First-principles data

TiSiC$_{2}$ (P6$_{3}$mc, hexagonal)
functional: RPBE
remark: doubtful: it includes the strain energy of another functional's geometry
energy of formation: -0.11 eV/atom

zincblende indium(III) antimonide (F$\bar{4}$3m, cubic)
functional: RPBE+D3
volume: 36.1 Å³/atom
experiment: volume 33.98 Å³/atom (diffraction)

WTiS$_{2}$Se$_{2}$ (Cm, monoclinic), 2D slab, 1L nanosheet
functional: PBE+D3(BJ)
cleavage energy: 0.56 J/m2

In7P2As5 (R3m), Ge substituting for As (site 2 of 5), 20% Ge
functional: PBEsol
remark: doubtful
net spin moment of the cell: 0.103 μB
largest spin moment on one atom: 0.029 μB

Ag (elemental silver) (Fm$\bar{3}$m, cubic), (001) slab, 10.1 Å thick film
functional: SCC-DFTB (tight binding)
surface energy: 1.20 J/m2
experiment: Ag (Fm-3m): mean surface energy 1.14 J/m² (crystal-vapour)

AlNbO$_{4}$ (aluminium niobate) (Cmmm, orthorhombic), (010) slab, 6.5 Å thick film
functional: CHGNet 0.3.0 (machine-learned potential)
surface energy: 0.29 J/m2

wurtzite indium(III) phosphide (10$\bar{1}$0) surface, 10.8 Å thick film
functional: r²SCAN+SOC
ionization energy: 5.36 eV
experiment: InP (F-43m): ionisation energy 5.75 eV

zincblende Si$_{0.5}$Ge$_{0.5}$
functional: GFN1-xTB (tight binding)
elastic Debye temperature: 383.3 K